Simulation summary

r2SCAN run on HoOF in F-43m finished: heat of formation = -4.20 eV per atom; vs lab value: HoOF (R-3m): formation enthalpy = -1220 kJ/mol (powder, 298 K, oxide melt drop solution calorimetry)
r²SCAN, with faces that PET-OMat relaxed and DFT didn't run on double perovskite Ba2YSbO6 finished: energy of formation for a particle size of 5 nm, from surface slabs optimised solely by an ML potential = -2.827 eV per atom
r2SCAN run on ScAlTeO6 in P312 finished: calculated density = 5.04 g/cm³, energy above the lowest-energy combination of other phases = 24 meV atom⁻¹, atomisation energy per atom = 5.51 eV per atom
PBE run on CaPtGe in Pnma finished: heat of formation = -0.91 eV per atom
r²SCAN+rVV10 run on SrSn3S4 in Cm finished: calculated density = 4.67 g/cm³, energy above the lowest-energy combination of other phases = 3 meV atom⁻¹, atomisation energy per atom = 4.09 eV per atom
r²SCAN+rVV10 run on CsScF3 in R-3m finished: V/N = 16.6 Å³/atom
r2SCAN run on BaPbGaF7 in C2/m finished: V/N = 16.1 Å³/atom
r2SCAN run on Ba3(BO3)P in P6_3/mmc finished: calculated density = 4.65 g/cm³, energy above the lowest-energy combination of other phases = -38 meV atom⁻¹, atomisation energy per atom = 5.53 eV per atom
r²SCAN+D4 run on YOI in P4/nmm finished: heat of formation = -3.04 eV per atom
VASP (PBE+U) run on Sr paired with S in GaN finished: defect level above the VBM = 0.9119 eV, photoluminescence energy = 1.94 eV, radiative electron-capture coefficient C_n = 0.636 10⁻¹³ cm³/s
r²SCAN+rVV10 run on BaPtGa in P213 finished: heat of formation = -0.89 eV per atom
r2SCAN run on InTiAsO6 in P312 finished: heat of formation = -2.14 eV per atom
r2SCAN run on Zr3Cu4Ge4 (015) in Immm finished: work function Φ = 4.20 eV
VASP (PBE) run on 0.5 µm layer of doped (1 × 10¹⁵/cm³) AlGa2InAs3P finished: voltage at breakdown = 19.0 V, log₁₀ J_tun at breakdown = 0.295 A/cm², impact-ionization threshold energy of electrons E_th,e = 2.47 eV, electron drift velocity under breakdown conditions = 0.531 10⁷ cm/s
r²SCAN+rVV10 run on Tl2HfS3 in P2_1/m finished: V/N = 25.1 Å³/atom
QSGW run on KRhS2 in R-3m finished: minimum direct band gap (QSGW) = 2.53 eV
B3LYP-D3(BJ) saddle energies with OrbMol vibrations in Eyring rates run on HF + HCOOH (T = 225 °C, p = 3000 Pa) (remark: the pressure is the additive's, beside 1,000 Pa of HF) finished: branching fraction of the additive-assisted channel in nitride etching = 0.98, log10 selectivity towards nitride = 4.73
r²SCAN+rVV10 run on Li2HfZrSb2 in P-4m2 finished: calculated density = 6.23 g/cm³, atomisation energy per atom = 4.09 eV per atom, total density of states (TDOS) at E_F = 0.652 per eV per atom
HSE06 run on chalcopyrite ZnSnP2 in I-42d finished: calculated smallest direct gap = 1.74 eV; vs lab value: band gap = 1.45 eV (chalcopyrite, 300 K, direct, undoped)
r²SCAN+rVV10 run on LuHSe in P-6m2 finished: V/N = 15.3 Å³/atom
PBE run on Pa3Sb in Pm-3m, (100) surface finished: surface formation energy = 1.45 J m-2
Our DFT code (PBE) run on Al2Ga2AsSb3/GaIn3P2As2 heterostructure with a cation-first interface and +1% strain in GaIn3P2As2 (remark: positive if it keeps its carrier in the second material) finished: VB offset = -0.429 eV, conduction band discontinuity = 0.263 eV
r²SCAN+D4 run on CuKrI in P4/nmm finished: frequency of the lowest Γ-point optical mode = -28 cm⁻¹, highest Γ-point phonon frequency including LO–TO splitting = 162 cm⁻¹
r²SCAN+rVV10 run on LuNbO4 in Cmm2 finished: net magnetization = 0.00 μB per atom